First-principles data

B8 MgTe
functional: PET-OMat-S (machine-learned potential)
polycrystalline shear modulus in the Voigt-Reuss-Hill approximation: 21.69 GPa
polycrystalline Young's modulus (Hill): 56.29 GPa
relative energy vs. the wurtzite polymorph: 54.63 meV atom⁻¹

ordered Al0.5InGa0.5O3 in R3, (0001) plane strained biaxially by -4.5%
functional: PBEsol
V/N: 10.5 Å^3/atom

WMoS4 in Pm, +1% biaxial strain in the (001) plane, other dimensions held
functional: PBE+D3(BJ)
static relative permittivity: 12.6

SnO2 in Fd-3m, at 1.5 gigapascals
functional: WC
CBM effective mass: 0.26 m₀
experiment: SnO2 (P42/mnm) at ambient pressure: electron mass = 0.3 m_e (density-of-states)

MoSeTe in P3m1, (0001) plane strained biaxially by -1.5%
functional: PBE+D3(BJ)
V/N: 21.3 Å^3/atom

HfMo in Pm-3m
functional: PBEsol
calculated energy band gap: 0.00 eV

Cr2CN in R-3m, ferromagnetic
functional: PBE
lattice parameter a: 2.896 angstrom
c: 14.31 angstrom
mass density: 6.229 g cm⁻³
mean nearest-neighbour distance: 2.044 angstrom

BaPbZr2O6 in P4/mmm, ε_[001] = -1.6%, uniaxial
functional: PBEsol
ΔE vs. the undeformed cell: 3.580 meV atom⁻¹
uniaxial tensile stress (negative in compression): -4.991 GPa

AgSbCl4 in C2/m
functional: rVV10
V/N: 27.1 Å^3/atom

NbS2I2, 2D form
functional: r²SCAN
calculated energy band gap: 1.75 eV

ordered K0.5Na0.5HTe in Pm, +3.6% strain along the [010] axis, no transverse cell relaxation
functional: WC
CBM effective mass: 0.28 m₀

GdInOSe2 in P4/nmm
functional: PBE+U
maximum spin magnetic moment on a single atom: 6.850 Bohr magnetons

In5ScN6 in P31m
functional: r2SCAN+D3(BJ)-ATM
remark: doubtful
static relative permittivity: 12.1

Cu2CoSnS4 in Fmm2, ε_[001] = +2%, uniaxial
functional: SevenNet-0 (machine-learned potential)
V/N: 19.7 Å^3/atom
experiment: unstrained Cu2CoSnS4 (I-42m): volume = 19.63 Å³/atom (diffraction)

ordered Ta0.4Nb0.6N in Amm2
functional: WC
remark: doubtful: it includes the strain energy of another functional's geometry
E_form: -1.33 eV/atom

GaBAs2 in P-4m2, lattice parameters set to GaBP2 values
functional: HSE06
calculated energy band gap: 0.86 eV

Ni2NH in P-4m2, at 4 gigapascals
functional: PBE
remark: doubtful
N(E) within ~0.2 eV of E_F: 0.300 states/eV per atom

SrAl2SnO6 in I-42m
functional: PBEsol
mass density: 5.731 g cm⁻³
mean nearest-neighbour distance: 1.983 angstrom
lattice parameter a: 5.273 angstrom
c: 7.426 angstrom

Eu2STe in P4/mmm, +2% uniaxial strain along [001], other dimensions held
functional: PBE
remark: doubtful
N(E) within ~0.2 eV of E_F: 0.649 states/eV per atom
spin polarization ratio near the Fermi energy: 85.21 %

ordered In0.2Ga0.8N in R3m
functional: SevenNet-0 (machine-learned potential)
remark: without LO-TO splitting
maximum zone-center phonon frequency (no LO-TO splitting): 663 cm^-1

LiCo6P4 in P-6m2, (11-20) plane strained biaxially by -3%
functional: PBE
N(E) within ~0.4 eV of E_F: 0.577 states/eV per atom
avg. in-plane stress (+ = tension): -12.01 GPa

ScAu2 in I4/mmm
functional: PET-OMat-S (machine-learned potential)
V/N: 18.7 Å^3/atom

Gd2PdGa10 in I4/mmm
functional: PBE+U
V/N: 19.6 Å^3/atom

TaP2SbO10 in P4mm
functional: PBEsol
mass density: 4.104 g cm⁻³
mean nearest-neighbour distance: 1.746 angstrom
lattice parameter a: 4.900 angstrom
c: 8.841 angstrom
average distance from the P site to its 5 nearest neighbors: 1.719 angstrom